NbAs2 (C2/m) / PET-MAD-S 1.6 (machine-learned potential) / volume 18.4 Å^3/atom; vs experiment: volume = 18.01 Å³/atom (295 K, diffraction)
InGaO3 (#161) / DFT-PBE / volume 11.5 Å^3/atom; vs experiment: InGaO3 (P63/mmc): volume = 11.42 Å³/atom (diffraction)
indium(III) nitride (InN) (#216) / DFT-PBE / volume 16.1 Å^3/atom; vs experiment: InN (P63mc): volume = 15.39 Å³/atom (diffraction)
copper indium sulfide (CuInS2) (#40) / DFT-PBEsol / volume 20.8 Å^3/atom; vs experiment: CuInS2 (I-42d): volume = 21.22 Å³/atom (diffraction)